DFT results

With DFT-PBEsol, we obtain for Fe7Mo6 (R-3m) (remark: doubtful) a cell parameter a of 4.684 Å, a c of 25.49 Å, a crystallographic density D_x of 9.941 g/cm^3 and an average nearest-neighbor distance of 2.445 Å. In the lab, it shows a = 4.76 Å (hR13, hexagonal axes).
With r2SCAN+rVV10, we obtain for ZrPtSe2Te2 (Cm) a cell parameter a of 14.11 Å, a unit cell dimension b of 3.854 Å, a c of 6.465 Å, a crystallographic density D_x of 7.378 g/cm^3, an average nearest-neighbor distance of 2.621 Å and a lattice angle β of the conventional cell of 116.4 deg.
With r2SCAN+D3(BJ), we obtain for C9H9ClN2O2 (P-1) a cell parameter a of 6.950 Å, a unit cell dimension b of 7.283 Å, a c of 9.359 Å, a crystallographic density D_x of 1.595 g/cm^3, an average nearest-neighbor distance of 1.197 Å and a shortest center-to-vertex distance in the Cl coordination polyhedron of 1.747 Å. In experiments on it, a = 7.162, b = 7.417, c = 9.469 Å (298 K, X-ray diffraction, on the paper's own axes).
With r2SCAN+D3(BJ), we obtain for C10H18Br2N4S2Sn (P-1) a cell parameter a of 6.920 Å, a unit cell dimension b of 7.245 Å, a c of 8.656 Å, a crystallographic density D_x of 2.166 g/cm^3 and an average nearest-neighbor distance of 1.217 Å. In experiments on it, a = 8.641, b = 7.236, c = 7.337 Å (293 K, X-ray diffraction, on the paper's own axes).
With DFT (r2SCAN), we obtain for HfNiAl (P-62m) (-2.4% uniaxial strain parallel to [1-100]) a cell parameter a of 6.688 Å, a c of 3.539 Å, a crystallographic density D_x of 9.552 g/cm^3, an average nearest-neighbor distance of 2.541 Å, a shortest center-to-vertex distance in the Hf coordination polyhedron of 2.681 Å and a distance from hafnium to the furthest atom in its first coordination sphere of 2.994 Å.
Calculations on K2NaGeOF5 (I4mm) with hybrid DFT (HSE06) yield a cell parameter a of 5.825 Å, a c of 8.426 Å, a crystallographic density D_x of 3.309 g/cm^3, an average nearest-neighbor distance of 2.079 Å, a shortest center-to-vertex distance in the K coordination polyhedron of 2.895 Å and a distance from potassium to the furthest atom in its first coordination sphere of 3.010 Å.
Calculations on Ta3W2Mo3 (Pmmm) (+2% biaxial strain in the (001) plane) with DFT (r2SCAN) yield a cell parameter a of 4.616 Å, a unit cell dimension b of 4.636 Å, a c of 6.327 Å, a crystallographic density D_x of 14.70 g/cm^3, an average nearest-neighbor distance of 2.793 Å and a shortest center-to-vertex distance in the Mo coordination polyhedron of 2.787 Å.
With DFT (r2SCAN), we obtain for C54 TiGe2 (Fddd) (-0.5% biaxial strain in the (010) plane) a cell parameter a of 5.020 Å, a unit cell dimension b of 8.637 Å, a c of 8.688 Å, a crystallographic density D_x of 6.810 g/cm^3, an average nearest-neighbor distance of 2.605 Å and a shortest center-to-vertex distance in the Ge coordination polyhedron of 2.605 Å. As measured, TiGe2 (Fddd) has a = 8.618, b = 5.037, c = 8.796 Å (powder XRD, on the paper's own axes). As measured, unstrained TiGe2 (TiSi2 type, Fddd) has a density of 6.69 g/cm³ (X-ray).
With DFT (r2SCAN), we obtain for SnGe2STe2 (P-3m1) a cell parameter a of 4.177 Å, a c of 10.26 Å, a crystallographic density D_x of 5.906 g/cm^3 and an average nearest-neighbor distance of 2.905 Å.
Calculations on RhAg3Cu4 (P2/m) (under biaxial strain of +0.8% in the (001) plane) with DFT (r2SCAN) yield a cell parameter a of 4.750 Å, a unit cell dimension b of 2.727 Å, a c of 8.875 Å, a crystallographic density D_x of 9.976 g/cm^3, an average nearest-neighbor distance of 2.631 Å and a shortest center-to-vertex distance in the Ag coordination polyhedron of 2.616 Å.
Calculations on MgSnP2O8 (C2/m) with DFT (r2SCAN) yield a cell parameter a of 7.908 Å, a unit cell dimension b of 5.261 Å, a c of 6.539 Å, a crystallographic density D_x of 4.066 g/cm^3, an average nearest-neighbor distance of 1.603 Å and a lattice angle β of the conventional cell of 91.23 deg.
Calculations on C28H24N2O4S4 (P-1) with r2SCAN+D3(BJ) yield a cell parameter a of 4.725 Å, a unit cell dimension b of 11.02 Å, a c of 12.61 Å, a crystallographic density D_x of 1.546 g/cm^3, an average nearest-neighbor distance of 1.202 Å and a shortest center-to-vertex distance in the H coordination polyhedron of 1.079 Å.
With HSE06+D3, we obtain for POF (P21) (+3.6% uniaxial strain parallel to [001]) a cell parameter a of 4.738 Å, a unit cell dimension b of 4.397 Å, a c of 5.186 Å, a crystallographic density D_x of 2.138 g/cm^3, an average nearest-neighbor distance of 1.594 Å and a shortest center-to-vertex distance in the O coordination polyhedron of 1.606 Å.
With hybrid DFT (HSE06), we obtain for cubic WO3 (P = 10 GPa) a cell parameter a of 3.746 Å, a crystallographic density D_x of 7.321 g/cm^3, an average nearest-neighbor distance of 1.873 Å, a shortest center-to-vertex distance in the W coordination polyhedron of 1.873 Å, a distance from tungsten to the furthest atom in its first coordination sphere of 1.873 Å and a relative volume change of -3.403 %. Measurements on WO3 (Pm-3m) at ambient pressure find a = 3.772 Å (powder). Measurements on WO3 (monoclinic, P21/c) at ambient pressure find a density of 7.2 g/cm³.
With DFT (r2SCAN), we obtain for Y2Pt3Pd3 (Pmmm) a cell parameter a of 4.061 Å, a unit cell dimension b of 4.095 Å, a c of 8.289 Å, a crystallographic density D_x of 13.04 g/cm^3, an average nearest-neighbor distance of 2.884 Å and a shortest center-to-vertex distance in the Pd coordination polyhedron of 2.884 Å.
Calculations on Pd5Ag4 (I4/mmm) with DFT (r2SCAN) yield a cell parameter a of 8.507 Å, a c of 3.957 Å, a crystallographic density D_x of 11.17 g/cm^3 and an average nearest-neighbor distance of 2.802 Å.
Calculations on Pt4Ni3PdAu4Ga4 (I4mm) with DFT (r2SCAN) yield a cell parameter a of 5.769 Å, a c of 13.95 Å, a crystallographic density D_x of 15.23 g/cm^3 and an average nearest-neighbor distance of 2.566 Å.
With DFT (r2SCAN), we obtain for Ba4O3 (R-3m) a cell parameter a of 3.946 Å, a c of 40.74 Å, a crystallographic density D_x of 5.416 g/cm^3, an average nearest-neighbor distance of 2.685 Å, a shortest center-to-vertex distance in the Ba coordination polyhedron of 2.636 Å and a distance from barium to the furthest atom in its first coordination sphere of 2.887 Å.
With DFT (r2SCAN), we obtain for Ga2AlN3 (Cm) (ordered, space group Cm, 44% unlike pairs) a cell parameter a of 11.63 Å, a unit cell dimension b of 3.160 Å, a c of 7.498 Å, a crystallographic density D_x of 5.204 g/cm^3, an average nearest-neighbor distance of 1.914 Å and a lattice angle β of the conventional cell of 105.1 deg.
Calculations on ordered Cd0.5Zn0.5Se0.25Te0.75 (P3m1) with DFT (r2SCAN) yield a cell parameter a of 4.386 Å, a c of 14.58 Å, a crystallographic density D_x of 5.588 g/cm^3 and an average nearest-neighbor distance of 2.659 Å.
With DFT (r2SCAN), we obtain for In4BiAs2Sb (C222) (P-4m2 atomic arrangement) a cell parameter a of 6.370 Å, a unit cell dimension b of 6.379 Å, a c of 12.84 Å, a crystallographic density D_x of 5.985 g/cm^3 and an average nearest-neighbor distance of 2.731 Å.
With DFT-PBEsol, we obtain for V5MnFe4 (P4/mmm) a cell parameter a of 2.839 Å, a c of 14.17 Å, a crystallographic density D_x of 7.752 g/cm^3 and an average nearest-neighbor distance of 2.453 Å.
Calculations on Fe2CoB2 (Immm) (at 5 GPa) with DFT-PBEsol yield a cell parameter a of 3.001 Å, a unit cell dimension b of 4.310 Å, a c of 6.342 Å, a crystallographic density D_x of 7.784 g/cm^3, an average nearest-neighbor distance of 1.949 Å and a shortest center-to-vertex distance in the Fe coordination polyhedron of 2.139 Å.
Calculations on ordered Hf0.75Zr0.25PdGe (Cm) (+0.5% uniaxial strain parallel to [100]) with DFT (r2SCAN) yield a cell parameter a of 15.29 Å, a unit cell dimension b of 4.268 Å, a c of 7.405 Å, a crystallographic density D_x of 10.58 g/cm^3, an average nearest-neighbor distance of 2.612 Å and a shortest center-to-vertex distance in the Hf coordination polyhedron of 2.717 Å.
With DFT-PBEsol, we obtain for Nb2V3N5 (P-6m2) a cell parameter a of 2.813 Å, a c of 13.59 Å, a crystallographic density D_x of 7.287 g/cm^3 and an average nearest-neighbor distance of 2.095 Å.
Calculations on NpSbTe (P4/nmm) with DFT-PBEsol yield a cell parameter a of 4.251 Å, a c of 8.788 Å, a crystallographic density D_x of 10.17 g/cm^3 and an average nearest-neighbor distance of 3.069 Å.
Calculations on Fe2Co2Cu5Au3 (Cm) (under biaxial strain of -1% in the (001) plane) with DFT-PBEsol yield a cell parameter a of 6.979 Å, a unit cell dimension b of 7.681 Å, a c of 5.940 Å, a crystallographic density D_x of 12.41 g/cm^3, an average nearest-neighbor distance of 2.474 Å and a shortest center-to-vertex distance in the Co coordination polyhedron of 2.337 Å.
Calculations on Na4Cr2O5 (Fddd) with PBE+U yield a cell parameter a of 5.930 Å, a unit cell dimension b of 9.285 Å and a c of 20.24 Å.
Calculations on CoGaAl (P42/mmc) (+1% uniaxial strain parallel to [001]) with DFT (r2SCAN) yield a cell parameter a of 4.069 Å, a c of 5.289 Å, a crystallographic density D_x of 5.902 g/cm^3, an average nearest-neighbor distance of 2.426 Å, a shortest center-to-vertex distance in the Co coordination polyhedron of 2.426 Å and a distance from cobalt to the furthest atom in its first coordination sphere of 2.645 Å.
With r2SCAN+D3(BJ), we obtain for TaPt3Se8 (C2/m) (P = 8 GPa) a cell parameter a of 21.09 Å, a unit cell dimension b of 3.622 Å, a c of 6.321 Å, a crystallographic density D_x of 10.07 g/cm^3, an average nearest-neighbor distance of 2.500 Å and a shortest center-to-vertex distance in the Se coordination polyhedron of 2.465 Å.
With DFT (r2SCAN), we obtain for Zr2Te (Cmcm) (-1.5% biaxial strain in the (010) plane) a cell parameter a of 3.680 Å, a unit cell dimension b of 14.77 Å, a c of 4.854 Å, a crystallographic density D_x of 7.806 g/cm^3, an average nearest-neighbor distance of 3.027 Å and a shortest center-to-vertex distance in the Zr coordination polyhedron of 3.002 Å.
With r2SCAN+D3(BJ), we obtain for ordered In0.625Ga0.375Se (P3m1) (+1% uniaxial strain parallel to [11-20]) a cell parameter a of 3.917 Å, a c of 33.26 Å, a crystallographic density D_x of 5.283 g/cm^3, an average nearest-neighbor distance of 2.569 Å, a shortest center-to-vertex distance in the Se coordination polyhedron of 2.503 Å and a distance from selenium to the furthest atom in its first coordination sphere of 2.625 Å.